First-principles data

compound; space group; case; method; remark; result; lab value
Cu3AsTe2Se2; C2; +1% uniaxial strain along [001]; HSEsol+SOC; -; "average DOS within approximately ±0.2 eV of the Fermi level 0.029 states/eV per atom; energy relative to the unstrained structure 0.344 meV per atom; uniaxial normal stress (compression negative) 0.468 GPa"; -
TiRu; P4/mmm; -; r2SCAN meta-GGA; -; ρ0 × λ (∥ c) 16.71 10⁻¹⁶ Ω m²; -
InAlPSb; Pmc21; -; MS1; -; formation energy -0.27 eV/atom; -
GeH3Cl (monochlorogermane); Cmc21; under 3 GPa; HSE06+D3; -; "maximum distance from H to its first-shell neighbors 1.507 Å; volumetric change -21.17 %"; -
Ba3MoO6; R-3; -; SCAN; -; calculated E_gap 2.84 eV; -
K2MgGeO4; I-4; -; r2SCAN meta-GGA; -; "unit-cell edge length a 5.666 Å; lattice constant c 7.690 Å; theoretical density 3.216 g/cc; average nearest-neighbor distance 2.027 Å; average nearest-neighbor distance around K (CN = 4) 2.731 Å"; -
Ti2CS; R3m; -; HSE06 hybrid DFT; doubtful: it includes the strain energy of another functional's geometry; formation energy -1.39 eV/atom; -
SiGe9; I-4m2; -1.6% uniaxial strain along [110]; PET-OMAD-S (machine-learned potential); -; "energy relative to the unstrained structure 1.361 meV per atom; uniaxial normal stress (compression negative) -1.212 GPa"; -
Zn6GeO8; Fm-3m; -; r2SCAN+D3(BJ)-ATM; -; formation energy -1.63 eV/atom; -
BaCa4Cd; P4/mmm; +3% biaxial strain in the (001) plane; r2SCAN meta-GGA; -; out-of-plane strain ε⊥ for the (001) orientation -3.579 %; -
MgRuAs; P-62m; -; HSE06 hybrid DFT; doubtful: it includes the strain energy of another functional's geometry; formation energy -0.52 eV/atom; -
BaCuTe2; I-4m2; -; WC; -; "average DOS within approximately ±0.2 eV of the Fermi level 0.555 states/eV per atom; average Fermi velocity 3.913 10⁵ m/s"; -
Ca2NH (dicalcium nitride hydride); R-3m; -; DFT-LDA; -; V/N 14.9 Å^3/atom; Ca2NH (Fd-3m): volume = 16.28 Å³/atom (293 K, diffraction)
LaIrNi; P-6m2; -; DFT (PBEsol); -; wavenumber of the lowest-lying optical phonon at the Brillouin zone centre (negative if imaginary) 84.96 1/cm; -
Ba2RuZnO6; Fm-3m; -; r2SCAN meta-GGA; "not the ground state; without LO-TO splitting"; highest Γ-point phonon frequency 715 1/cm; -
CdCN2; I-4m2; -; r2SCAN meta-GGA; -; formation energy 0.02 eV/atom; -